Q: What does CHGNet 0.3.0+D3(BJ) (machine-learned potential) give for ordered MoS₀.₂₅Se₁.₇₅ (#6) (uniaxially strained by +2% along [100])?
A: The energy relative to the unstrained structure is 2.918 meV atom⁻¹ and the σ_uniaxial (tensile > 0) is 2.314 GPa.

Experimentally, CuTaS3 (Pnma) has an optical gap of 1.0 eV (roughly, at an unstated temperature, by diffuse reflectance, on a powder).
Q: What does PBE0 give for CuTaS₃ (#62) (uniaxially strained by -2.25% along [001]) (remark: doubtful: the step to a band edge, which was taken from another method's bands, may not hold here)?
A: The calculated band-gap energy is 1.65 eV.

Task: estimate the SevenNet-0 (machine-learned potential) result for Mg4TeSe3 (R3m) (-3% biaxial strain in the (0001) plane).
Answer: energy relative to the unstrained structure 14.40 meV atom⁻¹ and average in-plane stress (σxx + σyy)/2 (tensile > 0) -2.789 GPa

When AgBiSe2 (R-3m) is measured, a = 4.165, c = 19.793 Å (diffraction). When AgBiSe2 (P-3m1) is measured, the density is 7.95 g/cm³ (300 K, X-ray density).
Task: estimate the PBE result for rhombohedral silver bismuth selenide (#166).
Answer: a-axis lattice constant 4.198 angstrom, unit cell dimension c 19.86 angstrom, D_calc 7.807 g/cc and average distance from each atom to its closest neighbor 2.911 angstrom

Q: What does PET-OMat-S (machine-learned potential) give for manganese telluride (#166)?
A: The largest normal-mode wavenumber at the simulation cell's Brillouin-zone center is 184.6 cm-1.

Q: What does PBEsol give for ScLuAl₂O₆ (#121)?
A: The formation energy from the elements is -3.27 eV/atom.

Task: estimate the r²SCAN result for LaPd₂As₂ (#139) (+4.5% equibiaxial strain in (001)).
Answer: DOS near EF (about ±0.2 eV) 0.324 states/eV per atom, energy relative to the unstrained structure 27.44 meV atom⁻¹ and average in-plane stress (σxx + σyy)/2 (tensile > 0) 4.736 GPa

Q: What does PBE give for ordered Cd₀.₅Zn₀.₅O (#8) (+0.75% equibiaxial strain in (001))?
A: The cell volume per atom is 14.7 Å^3/atom.

Task: estimate the PBE result for In3Bi (Fm-3m) (on the lattice of Li3Bi) (remark: without LO-TO splitting).
Answer: highest Γ-point phonon frequency 168 cm-1

Q: What does PBEsol give for YScAl2N4 (C2)?
A: The calculated band-gap energy is 0.90 eV.

Q: What does r²SCAN give for MnFe₂Ni₃ (#47) (+1.5% equibiaxial strain in (100)) (remark: doubtful: it relaxed to a cell whose proportions differ from the given one's by over 8%)?
A: The calculated band-gap energy is 0.00 eV.

Experimentally, AlP (F-43m) has a zone-centre TO phonon of 54.5 meV (zincblende).
Task: estimate the RPBE result for zinc-blende aluminum phosphide (#216) (remark: without LO-TO splitting).
Answer: highest Γ-point phonon frequency 421 cm-1

Task: estimate the r²SCAN result for Mg₂TiSiO₆ (#8) (remark: doubtful).
Answer: directionally averaged hole effective mass (harmonic mean) 3.832 m_0

Q: What does PBE+U give for TlFe3O6 (P2/c)?
A: The highest spin moment of any atom is 4.270 μ_B.

Task: estimate the vdW-DF-cx result for CrMoN₂ (#25) (-1.5% (001) biaxial strain, out-of-plane dimension fixed).
Answer: DOS near EF (about ±0.2 eV) 0.590 states/eV per atom, average band velocity magnitude at EF 3.692 10⁵ m/s, energy relative to the unstrained structure 12.60 meV atom⁻¹ and average in-plane stress (σxx + σyy)/2 (tensile > 0) -15.54 GPa

Q: What does PBEsol give for wurtzite cadmium selenide (#186) (uniaxially strained by +3% along [0001])?
A: The lowest q = 0 optical phonon frequency ν_opt (minus sign if imaginary) is 32.66 cm-1.

Q: What does HSE06 give for InGa3Al2P2As4 (P1) (P1 order with 50% unlike pairs)?
A: The calculated band-gap energy is 1.94 eV.

Q: What does PBE give for KLaZr₂O₆ (#225) (remark: doubtful)?
A: The formation energy from the elements is -3.11 eV/atom.

Q: What does PBEsol give for Pd₃Zn₃SnGe (#6) (+3.6% equibiaxial strain in (001))?
A: The DOS near EF (about ±0.2 eV) is 0.325 states/eV per atom, the energy relative to the unstrained structure is 15.21 meV atom⁻¹ and the average in-plane stress (σxx + σyy)/2 (tensile > 0) is 4.584 GPa.

Q: What does PET-OMat-S (machine-learned potential) give for ordered AgCl₀.₆I₀.₄ (#71)?
A: The formation energy from the elements is -0.45 eV/atom.

Q: What does PBEsol give for defect pyrochlore CsW₂O₆ (+1% equibiaxial strain in (001))?
A: The D_calc is 7.103 g/cc, the average distance from each atom to its closest neighbor is 2.077 angstrom, the shortest bond length from O to its first coordination sphere is 1.928 angstrom, the longest O–X distance (X = first-shell neighbor) is 1.941 angstrom and the strain perpendicular to the (001) plane is -0.720 %.

Q: What does PBEsol give for TiNbGe2 (Amm2)?
A: The lowest q = 0 optical phonon frequency ν_opt (minus sign if imaginary) is 89.59 cm-1.

Q: What does PBE give for gamma-copper(I) bromide (-1% equibiaxial strain in (111))?
A: The lowest q = 0 optical phonon frequency ν_opt (minus sign if imaginary) is 125.0 cm-1.

Q: What does HSE06@PBE give for Hg2ZnS3 (C2)?
A: The calculated minimum direct band gap is 2.196 eV.

Q: What does LDA give for hexagonal GST-147 (#164)?
A: The cell volume per atom is 30.4 Å^3/atom.

Q: What does PBEsol give for Ba4Ti3O10 (Cmce) (remark: doubtful)?
A: The directionally averaged hole effective mass (harmonic mean) is 1.626 m_0.

Q: What does PBE+D3(BJ) give for LiSe₂O₂Cl (#44)?
A: The lowest q = 0 optical phonon frequency ν_opt (minus sign if imaginary) is -58.86 cm-1.

Q: What does HSE06 give for a 2D sheet of Bi₂Se₂Te?
A: The ionisation energy is 6.27 eV.

Q: What does vdW-DF-cx give for ordered W₀.₅Mo₀.₅PAs (#8)?
A: The DOS near EF (about ±0.2 eV) is 0.194 states/eV per atom.

As measured, NbO2 (P42/mnm) has a density of 5.9 g/cm³ (rutile type) and a = 4.846, c = 3.031 Å (rutile, high-temperature form).
Task: estimate the PBEsol result for rutile niobium dioxide.
Answer: D_calc 5.929 g/cc, average distance from each atom to its closest neighbor 2.013 angstrom, a-axis lattice constant 4.923 angstrom, unit cell dimension c 2.887 angstrom and average of the 6 shortest interatomic distances from the Nb site 2.044 angstrom

Q: What does r²SCAN give for Mn₂Co₃NiO₆ (#12)?
A: The magnetization M is 0.25 μB per atom.

Q: What does PET-OMAD-S (machine-learned potential) give for ordered HgS₀.₅Se₀.₅ (#8)?
A: The bulk modulus is 53 GPa.